Calculated properties

rhombohedral Zr6CON2 in R3; r2SCAN; average volume per atom: 14.7 Å³ per atom
tetragonal Co4Cu in I4/m; r2SCAN; average volume per atom: 10.9 Å³ per atom
trigonal Cs2PtC2 in P-3m1; r2SCAN; average volume per atom: 29.2 Å³ per atom [experiment: volume = 28.71 Å³/atom (diffraction)]
HoCoGe2 in Cmcm; r2SCAN; average volume per atom: 17.3 Å³ per atom
orthorhombic Ho3Pt in Pnma; r2SCAN; average volume per atom: 26.8 Å³ per atom
Mn5As4 in I4/m; r2SCAN; average volume per atom: 18.0 Å³ per atom
MnPaTeS2 in P21/m; r2SCAN; average volume per atom: 24.0 Å³ per atom
Li3Cr2US6 in C2/m; r2SCAN; average volume per atom: 17.7 Å³ per atom
monoclinic C18H15Br2NO2 in Pc; r2SCAN+rVV10; average volume per atom: 10.8 Å³ per atom
monoclinic SrCm2F8 in C2/m; r2SCAN; average volume per atom: 14.4 Å³ per atom
hexagonal NiIBr in P63mc; r2SCAN+U+rVV10; average volume per atom: 26.7 Å³ per atom
Ac2PaN4 in Pbam; r2SCAN; average volume per atom: 17.9 Å³ per atom
LaGaSi in P3m1; r2SCAN; average volume per atom: 22.6 Å³ per atom
Ca7Co4Sn13 in P4/m; r2SCAN; average volume per atom: 23.9 Å³ per atom
tetragonal FeCoNi2 in P4/mmm; r2SCAN; average volume per atom: 10.9 Å³ per atom
orthorhombic TmCd3 in Cmcm; r2SCAN; average volume per atom: 22.6 Å³ per atom [experiment: volume = 22.60 Å³/atom (diffraction)]
Sc4SiN3 in P63/mmc; r2SCAN; average volume per atom: 13.2 Å³ per atom
monoclinic CrPd2Au6 in C2/m; r2SCAN; average volume per atom: 16.6 Å³ per atom
monoclinic Sc2AgGa2 in C2/m; r2SCAN; average volume per atom: 19.2 Å³ per atom
Sc3Zn7Ga2 in R-3m; r2SCAN; average volume per atom: 16.4 Å³ per atom
rhombohedral CrTiV2O6 in R3; r2SCAN+U; average volume per atom: 10.2 Å³ per atom
tetragonal Y12Ru3In2 in I4/mmm; r2SCAN; average volume per atom: 27.5 Å³ per atom
orthorhombic Ba4Al3Ge in Pmm2; r2SCAN; average volume per atom: 37.0 Å³ per atom
monoclinic LiY2AgS4 in P2/m; r2SCAN; average volume per atom: 21.1 Å³ per atom
hexagonal Hf4AlGeC2 in P-6m2; r2SCAN; average volume per atom: 16.2 Å³ per atom
CaCo2GeC in Cmcm; r2SCAN; average volume per atom: 13.6 Å³ per atom
Fr6RaCl8 in Fm-3m; r2SCAN+rVV10; average volume per atom: 47.0 Å³ per atom
Ag2Al3 in P1; r2SCAN; average volume per atom: 16.4 Å³ per atom
NbCrPt6 in P4/mmm; r2SCAN; average volume per atom: 15.3 Å³ per atom
monoclinic MgPd6Ag3 in P21/m; r2SCAN; average volume per atom: 15.7 Å³ per atom
hexagonal LaAl5 in P6/mmm; r2SCAN; average volume per atom: 20.0 Å³ per atom
monoclinic Na3Ba2NpSe6 in C2/m; r2SCAN+rVV10; average volume per atom: 29.3 Å³ per atom